First-principles data

rhombohedral C5N4 (space group No. 161), external pressure of 1.5 GPa
functional: rVV10
atomic volume: 12.7 Å^3/atom

trigonal Rb2SnH6 (space group No. 164)
functional: MACE-MPA-0 (machine-learned potential)
atomic volume: 16.4 Å^3/atom

Ba4BiTe2Br (space group I4/mmm)
functional: r2SCAN+D4
atomic volume: 43.2 Å^3/atom

monoclinic Mg3CdO4 (space group No. 12)
functional: MACE-MPA-0 (machine-learned potential)
atomic volume: 10.7 Å^3/atom

MgHg2Zn3Te6 (space group P3m1)
functional: HSE
atomic volume: 31.9 Å^3/atom

cubic Ga4BiSb3 (space group No. 215)
functional: mBEEF
atomic volume: 29.7 Å^3/atom

tetragonal Sc2Sb (space group No. 129)
functional: HSE
atomic volume: 23.0 Å^3/atom
expt.: volume = 23.09 Å³/atom (293 K, diffraction)

BiSI (space group P3m1)
functional: r2SCAN+D3(BJ)
atomic volume: 32.8 Å^3/atom
expt.: BiSI (Pnma): volume = 29.62 Å³/atom (diffraction)

Ca3GaO (space group Pm-3m), +1.6% biaxial strain in the (001) plane
functional: HSE
remark: doubtful: the k-mesh, or the interpolation on it, may be too coarse
atomic volume: 22.6 Å^3/atom

monoclinic K3RbCu2Sb2 (space group No. 6)
functional: HISS
atomic volume: 34.0 Å^3/atom

trigonal Ga4Al2AsSb5 (space group No. 156)
functional: SevenNet-0 (machine-learned potential)
atomic volume: 29.1 Å^3/atom

orthorhombic Li3AlP2 (space group No. 72)
functional: GGA-PBEsol
atomic volume: 16.0 Å^3/atom